{"compound": "Ca2PbO4(010) slab", "space_group": "Pbam, orthorhombic", "system": "9.9 Å film", "method": "PBE", "E_vac − E_VBM [eV]": 5.24}
{"compound": "cubic BN(110) slab", "system": "8.9 Å film", "method": "RPBE", "E_vac − E_VBM [eV]": 6.53}
{"compound": "Sb2S3", "space_group": "C2/m, monoclinic", "system": "nanosheet, 1 layer", "method": "PBE+D3(BJ)", "E_vac − E_VBM [eV]": 6.09}
{"compound": "Hf2TeSeS2", "system": "sheet", "method": "PBE", "E_vac − E_VBM [eV]": 5.40}
{"compound": "InS", "system": "nanosheet", "method": "HSE06@PBE", "E_vac − E_VBM [eV]": 6.85}
{"compound": "SnPbO2", "space_group": "P4/nmm, tetragonal", "system": "nanosheet, 2 layers", "method": "rev-vdW-DF2", "E_vac − E_VBM [eV]": 5.46}
{"compound": "AlIn7Ga4Te2Se10", "system": "sheet", "method": "PBE", "remark": "doubtful", "E_vac − E_VBM [eV]": 5.78}
{"compound": "SC16 GaAs(110) slab", "space_group": "Pa-3, cubic", "system": "7.3 Å film", "method": "LDA", "remark": "doubtful: the cells may differ in a second way, such as a distortion that only some of them made, so their differences needn't come from the stated change", "E_vac − E_VBM [eV]": 5.04, "experiment": "GaAs (F-43m): ionisation energy 5.47 eV ((110) face)"}
{"compound": "MgZnO2(11-20) slab", "space_group": "P3m1, trigonal", "system": "4.9 Å film", "method": "HSE06", "E_vac − E_VBM [eV]": 6.80}
{"compound": "CdHgZn2S4(010) slab", "space_group": "Cm, monoclinic", "system": "9.9 Å film", "method": "PBE+D3", "E_vac − E_VBM [eV]": 5.84}
{"compound": "HfSiO4(110) slab", "space_group": "F-43m, cubic", "system": "8.7 Å film", "method": "HSE06@PBE", "E_vac − E_VBM [eV]": 7.16}
{"compound": "monoclinic AlNbO4(001) slab", "system": "6.2 Å film", "method": "HSE06@PBE", "E_vac − E_VBM [eV]": 8.10}